Crystal & Space group & Functional & Mean atomic volume [Å3/atom] & lab value \\
\hline
Ga2GeO4F2 & Pnma & DFT (r2SCAN) & 11 & - \\
TaMn$_{2}$Pt$_{9}$ & P4/mmm, No. 123 & DFT (r2SCAN) & 15 & - \\
Ag$_{5}$Ga$_{4}$ & I4/mmm, No. 139 & DFT (r2SCAN) & 17 & - \\
FePd$_{2}$Ag & R3m, No. 160 & DFT (r2SCAN) & 15 & - \\
PtF$_{5}$ & C2/c, No. 15 & r2SCAN+rVV10 & 12 & PtF5 (P21/c): volume = 14.00 Å³/atom (293 K, diffraction) \\
Sr2SnSeS3 & Ama2 & r2SCAN+rVV10 & 28 & - \\
Y$_{5}$GeTe$_{4}$ & I4/m, No. 87 & r2SCAN+rVV10 & 28 & - \\
LiTe$_{2}$F$_{9}$ & P$\bar{1}$, No. 2 & DFT (r2SCAN) & 14 & - \\
CaMgAuAl & C2/m, No. 12 & DFT (r2SCAN) & 22 & - \\
BiNiF$_{6}$ & P312, No. 149 & r2SCAN+U & 14 & - \\
TlNiTc$_{2}$O$_{8}$ & C2/m, No. 12 & r2SCAN+U & 17 & - \\
SrAg$_{2}$HgBr$_{6}$ & R3, No. 146 & r2SCAN+rVV10 & 30 & - \\
ScNb$_{5}$ & Cmmm, No. 65 & DFT (r2SCAN) & 19 & - \\
Ba$_{6}$BiSb$_{2}$I$_{3}$ & C2/m, No. 12 & r2SCAN+rVV10 & 45 & - \\
Zn$_{2}$Te$_{2}$O$_{7}$ & P1, No. 1 & DFT (r2SCAN) & 13 & - \\
Cu$_{3}$S$_{2}$ & P$\bar{4}$2$_{1}$m, No. 113 & DFT (r2SCAN) & 15 & - \\